Within PBE, tetragonal CaMgF$_{4}$ [P4/mmm, tetragonal] is found to have an atomic volume of 12.2 Å^3/atom.
Within SevenNet-l3i5 (machine-learned potential), ScIn2GaO6 [R3] is found to have an atomic volume of 12.0 Å^3/atom.
Within PBE, orthorhombic TaNbN$_{2}$ [Ama2, orthorhombic] (+1.6% biaxial strain parallel to (100)) is found to have an atomic volume of 11.2 Å^3/atom.
Within PBE, trigonal CdMnSe$_{2}$ [P3m1, trigonal] is found to have an atomic volume of 27.8 Å^3/atom.
ScLaBiFeO6 [R3] was studied in PBEsol, where its atomic volume equals 12.8 Å^3/atom.
Within PBEsol, orthorhombic Si$_{2}$GeO$_{6}$ [C222, orthorhombic] (-2.4% biaxial strain parallel to (001)) is found to have an atomic volume of 14.4 Å^3/atom.
Within LDA, orthorhombic AlIn$_{2}$GaAs$_{2}$Sb$_{2}$ [Pmm2, orthorhombic] is found to have an atomic volume of 27.7 Å^3/atom.
trigonal platinum dibismuthide [P31m, trigonal] (-4.5% biaxial strain parallel to (0001)) was studied in r2SCAN, where its atomic volume equals 26.0 Å^3/atom. Experimentally, unstrained PtBi2 (Pa-3) has a volume of 25.08 Å³/atom (diffraction).
rhombohedral BiSb$_{3}$Te$_{6}$ [R3m, rhombohedral] (uniaxial strain ε = -2.4% along [1$\bar{1}$00]) was studied in PET-OMat-S+D3(BJ) (machine-learned potential), where its atomic volume equals 32.2 Å^3/atom.
Within r2SCAN, rock-salt lanthanum mononitride [Fm$\bar{3}$m, cubic] is found to have an atomic volume of 18.6 Å^3/atom. As measured, it has a volume of 18.50 Å³/atom (diffraction).
tetragonal LaSc [P4/mmm, tetragonal] (-1% biaxial strain parallel to (001)) was studied in optB88-vdW, where its atomic volume equals 30.3 Å^3/atom.
Within SevenNet-0 (machine-learned potential), tetragonal Sc$_{2}$Ni$_{2}$In [P4/mbm, tetragonal] is found to have an atomic volume of 17.2 Å^3/atom.
orthorhombic Pb$_{2}$SbNbO$_{6}$ [Amm2, orthorhombic] was studied in PBE, where its atomic volume equals 19.0 Å^3/atom.
rhombohedral Sn$_{2}$SSe [R$\bar{3}$m, rhombohedral] (at a pressure of 2 GPa) was studied in PBE, where its atomic volume equals 25.3 Å^3/atom.
tetragonal copper gallium ditelluride [P4/mmm, tetragonal] was studied in PBE, where its atomic volume equals 23.5 Å^3/atom.
Within PBE, WSiC2 [P3m1] (-1% biaxial strain in the (0001) plane) is found to have an atomic volume of 11.5 Å^3/atom.